We ran revTPSS on Mg3ZnO4 [Pm-3m] (+2% biaxial strain in the (001) plane) and found that its theoretical smallest direct gap is 3.150 eV.

When pyrite-type SiN2 ((001)-plane biaxial strain: +1.2%) is calculated with hybrid DFT (HSE06), the theoretical smallest direct gap is 7.194 eV.

When GaS [R-3m] (+1.12% shear strain between [1-100] and [0001]) is calculated with HSE06+D3(BJ), the theoretical smallest direct gap is 2.620 eV. Measurements on GaS (3-layer polytype, R-3m) find a band gap of 2.55 eV (film, room-temperature photoluminescence).

We ran DFT (r2SCAN) on BeAuVO4 [I-4, no. 82] (at the lattice parameters of BeAgVO4) and found that its theoretical smallest direct gap is 1.315 eV.